Calculated properties

We ran DFT (r2SCAN) on beta-Fe2PO5 (space group I41/amd) (remark: not the ground state) and found that its a is 5.351 angstrom, its c-axis lattice parameter is 12.52 angstrom, its density ρ is 4.126 g/cm3 and its mean distance to the closest neighbouring atom is 1.728 angstrom. As measured, Fe2PO5 (I41/amd) has a = 5.336, c = 12.457 Å (293 K, diffraction). As measured, Fe2PO5 (α, Pnma) has a density of 4.039 g/cm³ (single crystal). We ran hybrid DFT (HSE06) on Cu$_{2}$TiSe$_{2}$Te (space group Imm2) (+3% (001) biaxial strain) and found that its a is 4.224 angstrom, its b is 12.16 angstrom, its c-axis lattice parameter is 5.652 angstrom, its density ρ is 5.269 g/cm3, its mean distance to the closest neighbouring atom is 2.443 angstrom and its minimum first-shell coordination distance d$_{min}$ of Cu is 2.454 angstrom.